compound, space group, system, experiment, method, remark, magnetic moment per atom [μ_B/atom]
B2 CoFe, Pm-3m, -, saturation moment per atom 2.4 μB (nearly complete atomic order), LDA, -, 2.2
barium iron tantalate (Ba₂FeTaO₆), "Fm3̄m, cubic", -, -, HSE06, not the ground state, 0.5
Cd₂Gd₂NiPtGe₄, "C222, orthorhombic", -, -, PBEsol, -, 1.4
ordered KVBr₂.₅Cl₀.₅, "Amm2, orthorhombic", -, -, HSE06, not the ground state, 0.6
Rb₄RhO₄, "C2/m, monoclinic", -, -, r2SCAN, -, 0.3
Cr₃WSb₈, "P422, tetragonal", -, -, SCAN, -, 0.8
barium hexafluoroiridate(IV) (BaIrF₆), "R3̄m, rhombohedral", ε_biax = +1.5% in the (112̄0) plane, -, r2SCAN, -, 0.1
V4Cr2N3, C2, on the lattice of Nb2V4N3, -, PBEsol, -, 0.2
CaCoSn, "P4/nmm, tetragonal", -, -, HSE06, -, 0.6
alpha-sodium ferrite, "R3̄m, rhombohedral", -, "saturation moment per atom 1.25 μB (in a saturating field, pulsed-field magnetization to 25 T)", PBEsol, not the ground state, 1.2
PdRuF₆, "R3̄, rhombohedral", ε_biax = -0.5% in the (0001) plane, -, r2SCAN, doubtful: two programs disagree under PBEsol, 0.0
Sc₂CoIn, "P4/mmm, tetragonal", -, -, PBEsol, -, 0.2